DFT results

CCl3F3Ge [C2/m], +3% uniaxial strain along [100]; GW (G₀W₀@r2SCAN); theoretical direct gap E_g,dir 8.818 eV
orthorhombic barium strontium oxide BaSr₃O₈ [Fmmm], [001] axis strained uniaxially by -2%; RS-DDH; theoretical direct gap E_g,dir 5.357 eV
B-Nb2O5 [C2/c]; evGW0@r2SCAN; theoretical direct gap E_g,dir 4.378 eV; vs experimental value: Nb2O5 (orthorhombic, Pbam): band gap = 3.5 eV
CrVO4-type gallium phosphate; DD-RSH-CAM; theoretical direct gap E_g,dir 7.758 eV; vs experimental value: GaPO4 (P3121): band gap = 7.1 eV
monoclinic Cu₂SiSe₃ [Cc]; HSE06; theoretical direct gap E_g,dir 1.369 eV
InAl5B2N8 [P3m1]; PBEsol; theoretical direct gap E_g,dir 1.069 eV
C10H6N4O4 [Fmmm], at 1.5 GPa; rVV10; theoretical direct gap E_g,dir 1.793 eV
PbTeWO6 [P3]; DD-r2SCANH; theoretical direct gap E_g,dir 4.701 eV
monoclinic C₇Cl₅N [Pc]; HSEsol; theoretical direct gap E_g,dir 3.986 eV
tetragonal Li₂CuPS₄ [I4̄2m]; r²SCAN; theoretical direct gap E_g,dir 2.186 eV
monoclinic BaSrAg₂Au₂Sn₂Se₈ [P2]; LDA; theoretical direct gap E_g,dir 0.390 eV
monoclinic Bi₂AlS₄I [C2/m], biaxial ε_∥ = +2%, (001) plane; HSE06; theoretical direct gap E_g,dir 2.265 eV; 50th-percentile optical transition energy 4.689 eV